First-principles data

At the PET-OMAD-S (machine-learned potential) level, InAlN₂ [No. 156] (-3% equibiaxial strain in (0001), other strain components zero) shows an energy relative to the unstrained cell of 28.08 meV/atom and a mean in-plane stress, positive in tension of -12.35 GPa. At the HSE06@PBE level, a sheet of WTe2 (-0.8% uniaxial strain in its plane, at right angles to a shortest lattice vector) (remark: doubtful: the step to a band edge, which was taken from another method's bands, may not hold here) shows an electron affinity of 3.11 eV. According to GFN1-xTB (tight binding), In₂GaAlN₄ [No. 156] (P3m1 ordering, 10% unlike pairs) has a volume of 15.0 Å³/atom. According to SevenNet-0 (machine-learned potential), a two-dimensional (2D) nanosheet of BiCl₃ has a mean in-plane Young's modulus of the sheet of 6.59 N/m. According to DFT-LDA, InB₅N₆ [No. 189] has a volume of 9.8 Å³/atom. At the MACE-MPA-0 (machine-learned potential) level, Al₂CS [No. 156] ((112̄0) in-plane biaxial strain of -1.6%) shows a volume of 15.3 Å³/atom. According to PBE+D3(BJ), cubic CdTe (uniaxially strained by +1% along [111]) (remark: without LO-TO splitting) has a highest zone-center phonon of 143 cm-1. Experiment gives unstrained CdTe (F-43m) a highest zone-centre phonon of 141 cm⁻¹ (Raman scattering). According to HSE, InAl₂As₂Sb [No. 44] has a calculated band gap of 1.08 eV.